Simulation summary

[N12] FeAsTe (P21/c), -2% uniaxial strain along [010] (remark: without LO-TO splitting): top zone-centre optical mode = 354 cm⁻¹
[r2SCAN] Ta3Ir (Pm-3n, #223), on the lattice of Mo3Ir (remark: without LO-TO splitting): top zone-centre optical mode = 309 cm⁻¹
[PET-MAD-S 1.6 (machine-learned potential)] BeMg3Se4 (I-42m) (remark: without LO-TO splitting): top zone-centre optical mode = 456 cm⁻¹
[HSEsol] Zr2N (I41/amd), +3% biaxial strain in the (001) plane (remark: without LO-TO splitting): top zone-centre optical mode = 567 cm⁻¹
[r2SCAN] Ga3AlP2As2 (Pmm2), at 1 GPa (remark: without LO-TO splitting): top zone-centre optical mode = 434 cm⁻¹
[r2SCAN] Mg2AlGa3O8 (R-3m, #166) (remark: without LO-TO splitting): top zone-centre optical mode = 718 cm⁻¹
[r2SCAN] SrCaNI (R-3m, #166) (remark: without LO-TO splitting): top zone-centre optical mode = 444 cm⁻¹
[MACE-MPA-0 (machine-learned potential)] HfNbCr4 (F-43m, #216) (remark: without LO-TO splitting): top zone-centre optical mode = 299 cm⁻¹
[r2SCAN] HgMg2S2Se (R3m, #160) (remark: without LO-TO splitting): top zone-centre optical mode = 341 cm⁻¹
[PET-MAD-S 1.6 (machine-learned potential)] ZrSn2 (I4/mcm, #140) (remark: doubtful; without LO-TO splitting): top zone-centre optical mode = 222 cm⁻¹
[HSE06] BaCuIn3 (Pm-3m) (remark: without LO-TO splitting): top zone-centre optical mode = 198 cm⁻¹
[PBEsol] quartz (SiO2) (P3221, #154) (remark: without LO-TO splitting): top zone-centre optical mode = 1140 cm⁻¹ [measured: highest zone-centre phonon = 1157 cm⁻¹ (1.5 K, infrared reflectivity fit)]
[PBEsol] Ni7Al (I4/mmm, #139) (remark: without LO-TO splitting): top zone-centre optical mode = 344 cm⁻¹
[PET-OMat-S (machine-learned potential)] Hf2CrIn (P4/mmm, #123), +2.4% uniaxial strain along [100], other dimensions held (remark: without LO-TO splitting): top zone-centre optical mode = 190 cm⁻¹
[r2SCAN] LiBa2AgBr6 (R3, #146) (remark: without LO-TO splitting): top zone-centre optical mode = 213 cm⁻¹
[PBEsol] Ba2LiO2Br (R-3m) (remark: without LO-TO splitting): top zone-centre optical mode = 794 cm⁻¹